Computed values

Q: What does PBE+D3(BJ) give for A7 Sb (-2% biaxial strain in the (0001) plane) (remark: doubtful)?
A: The mean density of states in a window of roughly ±0.2 eV centred on EF is 0.153 states/eV per atom.

Task: estimate the PBE+U result for CsNa2Ni2F7 [I4/mmm, #139].
Answer: volume 14.2 A^3/atom

Task: estimate the rev-vdW-DF2 result for PbSiCSn [R3m] (on the lattice of GeSiCSn).
Answer: mean density of states in a window of roughly ±0.2 eV centred on EF 0.326 states/eV per atom

Q: What does r2SCAN0 give for Rb2Cu2Ti2PN3 [Fmm2, #42]?
A: The calculated band gap Eg is 2.15 eV.

Task: estimate the PBE result for CuSb4 [Ccce, #68] (remark: doubtful: it includes the strain energy of another functional's geometry).
Answer: heat of formation 0.16 eV per atom

Q: What does LDA give for Cr5Te8 [P-3m1] (at 2 GPa)?
A: The net magnetic moment μ is 1.05 μB/atom.
Measurements on CrTe1.6 (alloy, C2/m) at ambient pressure find a saturation moment per atom of 0.9231 μB (saturation magnetization).

Q: What does LDA give for C1b PtMnSb?
A: The mean density of states in a window of roughly ±0.2 eV centred on EF is 0.246 states/eV per atom, the average Fermi velocity is 8.071 10⁵ m/s, the near-EF spin polarization is 99.10 % and the maximum local spin moment is 3.608 μ_B.
When it is measured, the ordered moment is 4.02 μB (for Mn, XMCD sum rules).

Task: estimate the EAM (force field) result for FeCo9 [Amm2, #38] (at 1.5 GPa).
Answer: volume 11.1 A^3/atom